compound & symmetry & case & functional & result & lab value \\
\hline
AgBa2As & R-3m, rhombohedral & - & vdW-DF3-opt1 & energy of formation -0.71 eV per atom & - \\
WNbSi4 & P4/nmm & - & r2SCAN+SOC & volume 14.0 Å³ per atom & - \\
HfTe2 & P6_3mc, hexagonal & +2% biaxial strain in the (0001) plane, other dimensions held & HSE06 & calculated band gap 0.34 eV & - \\
InGeCrF6 & P3, trigonal & on the lattice of InSnCrF6 & rVV10 & net moment 0.33 μB per atom & - \\
Ge2C & I4_1/amd, tetragonal & - & r2SCAN & volume 15.2 Å³ per atom & - \\
PrAlO3 & R-3c & - & PBEsol & net moment 0.40 μB per atom & - \\
TiZrO4 & Pmc21 & - & r2SCAN & volume 18.6 Å³ per atom & - \\
TaK2SCl5 & I4mm, tetragonal & on the lattice of Rb2TaSCl5 & r2SCAN & lowest optical phonon at the zone centre (negative if imaginary) -41.45 cm⁻¹; mean electronic relative permittivity 3.014; long-wavelength refractive index (mean over directions) 1.736; birefringence (extraordinary less ordinary index) 0.070 & - \\
GaRh5CoMo & Pmmm, orthorhombic & - & r2SCAN & energy of formation -0.24 eV per atom & - \\
CdKClBr2 & P2_1/m, monoclinic & on the lattice of RbCdClBr2 & r2SCAN+D3(BJ)-ATM & static permittivity 8.9 & - \\
NiC2N2Se2 & C2/m, monoclinic & - & r2SCANh & net moment 0.29 μB per atom & - \\
In2Cd2Zn3S8 & F222, orthorhombic & -3.6% biaxial strain in the (001) plane & LDA & energy relative to the unstrained cell 14.18 meV/atom; mean in-plane stress, positive in tension -3.003 GPa & - \\
Pt4Nb & I4/m, tetragonal & - & PBEsol & elastic constant C33 387.9 GPa; elastic constant C44 136.8 GPa; Poisson's ratio (Hill average) 0.332; longitudinal speed of sound in a polycrystal 4.714 km/s; transverse speed of sound in a polycrystal 2.362 km/s; elastic Debye temperature 317.5 K & - \\
AlCu2Pt & P4/mmm, tetragonal & - & BEEF-vdW & energy of formation -0.45 eV per atom & - \\
CdNa2STe & P3m1, trigonal & +1.12% shear strain between [1-100] and [0001] & PBEsol & energy relative to the unstrained cell 0.146 meV/atom; shear stress 0.163 GPa & - \\
magnesite (MgCO3) & - & -4.5% uniaxial strain along [1-100] & PET-OMat-S+D3(BJ) (machine-learned potential) & volume 9.2 Å³ per atom & unstrained MgCO3 (R-3c): volume 9.31 Å³/atom (diffraction) \\